Simulation summary

| Crystal | Symmetry | Theory | Formation energy [eV/atom] | measured |
|---|---|---|---|---|
| BaTiS₃ (barium titanium trisulfide) | P6₃mc, #186 | r2SCAN+rVV10 | -2.0 | - |
| NO₂ (nitrogen(IV) oxide) | P6₃mc, #186 | r2SCAN+D4 | -0.1 | - |
| TiNbMoAl | F4̄3m, #216 | PBE | -0.2 | - |
| Rb₇Mn₂F₁₁ | I4/mmm, #139 | r2SCAN+U | -3.0 | - |
| NaPd₂O₃ | R3̄m, #166 | HSE06+D3 | -0.8 | - |
| NiFeGa₂S₅ | R3m, #160 | r2SCAN+rVV10 | -0.7 | - |
| Ni₂MnS₂ | P3̄m1, #164 | r2SCAN+rVV10 | -0.5 | - |
| NaLuHf₂O₆ | R3, #146 | r2SCAN+rVV10 | -3.6 | - |
| Li4Ca3Si2N6 | C2/m | r2SCAN | -1.2 | - |
| Cs2Te | Pnma | r2SCAN | -1.2 | formation enthalpy = -363 kJ/mol (at 298.15 K, by solution calorimetry) |
| BaPd(CN)₄ | P4/mmm, #123 | r2SCAN | -0.2 | - |
| LiFeCrOsO₆ | R3, #146 | r2SCAN | -1.7 | - |
| La2TeI2 | P-3m1 | vdW-DF-cx | -1.5 | - |
| MnScAlO₄ | R3m, #160 | r2SCAN+U+rVV10 | -3.2 | - |
| CuSiO₃ (copper(II) metasilicate) | C2/c, #15 | rev-vdW-DF2 | -1.9 | - |
| Ta3Nb2Si2B | Fmmm | PBE | -0.6 | - |